Computed values

Pb3W2Tc2O13 (Cm); r²SCAN+U; net magnetic moment μ: 0.00 μB/atom
YCmBr6 (Pn-3); r²SCAN+rVV10; D_calc: 4.67 g/cc; energy relative to competing phases: 87 meV atom⁻¹; atomization energy per atom: 4.18 eV/atom
Ba2CuF6 (Cmce); r²SCAN+rVV10; volume per atom: 14.8 A^3/atom; vs lab value: volume 15.09 Å³/atom (diffraction)
ZnAl3TiN5 (P3m1); HSE; volume per atom: 10.4 A^3/atom
manganese(II) oxide (MnO) (P6_3/mmc); r²SCAN+U; theoretical minimum direct band gap: 1.53 eV
La3HfSb5 (P6_3/mcm); r²SCAN+rVV10; D_calc: 7.85 g/cc; energy relative to competing phases: -37 meV atom⁻¹; atomization energy per atom: 4.92 eV/atom; total density of states (TDOS) at E_F: 0.30 per eV per atom
Sc3Ni3GaSi2 (P-62m); r²SCAN; net magnetic moment μ: 0.00 μB/atom
Cs2KCoF6 (Fm-3m); r²SCAN+U; D_calc: 4.35 g/cc; energy relative to competing phases: -47 meV atom⁻¹
RbNiFeF6 (Imma); r²SCAN; net magnetic moment μ: 0.33 μB/atom
Li4Pt3O8 (R-3m), compare: mixture; GGA-PBEsol; V_0 (PBEsol): 10.56 A^3/atom; E_form at the PBEsol level: -1.204 eV/atom
Lu3AuC (Pm-3m); r²SCAN; volume per atom: 20.6 A^3/atom
antifluorite rubidium selenide; HSE06 under pressure (with r²SCAN+rVV10's cells and pressures); HSE06 minimum direct gap deformation potential dE_g^dir/d ln V: -3.37 eV
ordered Rb0.5K1.5O (P4/nmm); r²SCAN; electronic contribution to the dielectric constant from r2SCAN: 3.03
MgPt (Pm-3m); GGA-PBE; volume per atom: 15.9 A^3/atom
LuAuTe2 (P-3m1); r²SCAN+rVV10; net magnetic moment μ: 0.00 μB/atom
Be2CO4 (I-42d); GGA-PBE; incompressibility: 217 GPa
Cs2ThF6 (Fm-3m); r²SCAN+rVV10; net magnetic moment μ: 0.00 μB/atom
Sc2Zr3Os4Cl2 (P-4m2); GGA-PBE; net magnetic moment μ: 0.00 μB/atom
vacancy-ordered double perovskite cesium hexabromopalladate(IV) (Fm-3m); HSE06 with spin-orbit coupling; bandgap calculated using HSE06 with SOC: 1.64 eV; spin splitting at the top of the valence band with the HSE06 hybrid functional: 0.000 meV; HSE06 valence-band-edge Rashba constant: 0.00 eV Å; HSE06 spin splitting at the conduction band minimum: 0.000 meV; HSE06 Rashba coefficient α_R at the CBM: 0.00 eV Å; valley splitting at the valence band maximum (HSE06): 0.000 meV; vs lab value: band gap 1.6 eV (indirect)
MnNb4N5 (R3m); r²SCAN; net magnetic moment μ: 0.00 μB/atom
TlCuS (P4/nmm), compare: structure; GGA-PBEsol; V_0 (PBEsol): 20.10 A^3/atom; E_form at the PBEsol level: -0.258 eV/atom; vs lab value: formation enthalpy -88.31 kJ/mol (298 K, EMF of cells with a Cu+ solid electrolyte)
RuOCl2F (P4_2/mnm); r²SCAN; D_calc: 3.32 g/cc; energy relative to competing phases: 15 meV atom⁻¹; atomization energy per atom: 3.59 eV/atom
Na5Cd4Pb11 (P4/mmm); r²SCAN; D_calc: 8.60 g/cc; energy relative to competing phases: 18 meV atom⁻¹; atomization energy per atom: 2.17 eV/atom; total density of states (TDOS) at E_F: 0.40 per eV per atom
AcAuN (C2/m); r²SCAN+rVV10; theoretical band gap: 0.18 eV
NaFeS2 (I-42d); GGA-PBE; D_calc: 2.59 g/cc; energy relative to competing phases: 41 meV atom⁻¹; atomization energy per atom: 3.74 eV/atom
Ag2InGaTe4 (I-4); r²SCAN; D_calc: 5.84 g/cc; energy relative to competing phases: 2 meV atom⁻¹; atomization energy per atom: 2.86 eV/atom
K2TlSbTe4 (I-42m); r²SCAN+rVV10; formation enthalpy: -0.61 eV/atom
Na2CrCl4 (P2_1/c); r²SCAN+rVV10; theoretical minimum direct band gap: 1.34 eV
Ba3Co2FeO8 (P21/m); r²SCAN+U; formation enthalpy: -2.11 eV/atom
KYbSi2O6 (C2/c); GGA-PBEsol; f → unoccupied band transition energy within Hubbard-I: 8.0 eV
Lu2O2S (P-3m1); r²SCAN; D_calc: 8.95 g/cc; energy relative to competing phases: -96 meV atom⁻¹; atomization energy per atom: 6.92 eV/atom; vs lab value: density 8.9 g/cm³
SrMg2As2 (P-3m1); r²SCAN+rVV10; volume per atom: 24.8 A^3/atom